Calculated properties

compound; symmetry; case; theory; remark; result; measured
HZnOF; Pnma; Al-for-Zn substitution, site fraction 1/8; HSE06; -; "computed widest band gap in the vicinity of the Fermi level 4.338 eV; computed HOMO-LUMO energy gap ΔE_HL 0.000 eV"; undoped HZnOF (Pna21): optical gap 3.6 eV (298 K, direct transition assumed, UV-Vis Tauc plot)
KCd2F5; Immm; neutral F vacancy (3-fold site), 32-atom cell; HSE06; -; "computed widest band gap in the vicinity of the Fermi level 4.599 eV; computed HOMO-LUMO energy gap ΔE_HL 0.000 eV"; -
InFeB2O6; R-3; -; HISS; not the ground state; "computed widest band gap in the vicinity of the Fermi level 4.597 eV; computed HOMO-LUMO energy gap ΔE_HL 4.597 eV; highest spin moment of any atom 4.313 μB"; -
Cs2CoSiO4; Cmc21; -; HSE06; -; "computed widest band gap in the vicinity of the Fermi level 4.401 eV; computed HOMO-LUMO energy gap ΔE_HL 4.401 eV; highest spin moment of any atom 2.656 μB"; -
Sc5InN6; Pmmm; As-for-N substitution (site 2 of 4), site fraction 1/12; HSE06; -; "computed widest band gap in the vicinity of the Fermi level 1.162 eV; computed HOMO-LUMO energy gap ΔE_HL 1.162 eV"; -
Mg2Cd2ZnTe5; I-4m2; In substituting for Cd, 25% In; PBEsol; -; "computed widest band gap in the vicinity of the Fermi level 0.909 eV; computed HOMO-LUMO energy gap ΔE_HL 0.000 eV"; -
Na2YScSe4; P2/m; neutral missing Y atom, 32-atom supercell; AM05; doubtful: the moment doesn't fit the electron count, so bands are partly filled on this k-mesh; "computed widest band gap in the vicinity of the Fermi level 1.490 eV; computed HOMO-LUMO energy gap ΔE_HL 0.000 eV"; -
Ag3PSe4; Pmn21; In-for-Ag substitution (site 2 of 2), site fraction 1/12; HSE06; -; "computed widest band gap in the vicinity of the Fermi level 1.374 eV; computed HOMO-LUMO energy gap ΔE_HL 1.374 eV"; -
BaZrO3; Imma; Pb-for-Ba substitution, site fraction 1/8; HISS; -; "computed widest band gap in the vicinity of the Fermi level 5.638 eV; computed HOMO-LUMO energy gap ΔE_HL 5.638 eV"; undoped BaZrO3 (perovskite, Pm-3m): band gap 5.0 eV (powder, optical spectroscopy)
Rb2TeCl6; I4/m; -; DD-RSH-CAM; -; "computed widest band gap in the vicinity of the Fermi level 4.577 eV; computed HOMO-LUMO energy gap ΔE_HL 4.577 eV"; Rb2TeCl6 (Fm-3m): optical gap 2.38 eV (300 K, diffuse reflectance)
Cs2CaSe2; C2/c; neutral O interstitial defect, 30-atom supercell; r2SCAN; -; "computed widest band gap in the vicinity of the Fermi level 2.499 eV; computed HOMO-LUMO energy gap ΔE_HL 2.499 eV"; -
In3Ga2PAs4; Cm; neutral Ga-on-As antisite (site 4 of 4), 30-atom cell; r²SCAN+D3(BJ); -; "computed widest band gap in the vicinity of the Fermi level 0.428 eV; computed HOMO-LUMO energy gap ΔE_HL 0.000 eV"; -
CdZn3Te4; R3m; Al-for-Cd substitution, site fraction 1/4; HSE06; -; "computed widest band gap in the vicinity of the Fermi level 1.818 eV; computed HOMO-LUMO energy gap ΔE_HL 0.000 eV"; -
NaCaIrH6; F-43m; neutral Ir vacancy, 72-atom cell; TM; doubtful: the moment doesn't fit the electron count, so bands are partly filled on this k-mesh; "computed widest band gap in the vicinity of the Fermi level 2.848 eV; computed HOMO-LUMO energy gap ΔE_HL 0.000 eV"; -
In2Si2O7; C2/m; Na-for-In substitution, site fraction 1/6; DD-RSH-CAM; -; "computed widest band gap in the vicinity of the Fermi level 2.955 eV; computed HOMO-LUMO energy gap ΔE_HL 2.045 eV; total magnetic moment per cell 2 μB; highest spin moment of any atom 0.714 μB"; -
Rb2KRhF6; Fm-3m; Ag-for-K substitution, site fraction 1/4; HSE06; -; "computed widest band gap in the vicinity of the Fermi level 3.637 eV; computed HOMO-LUMO energy gap ΔE_HL 3.637 eV"; -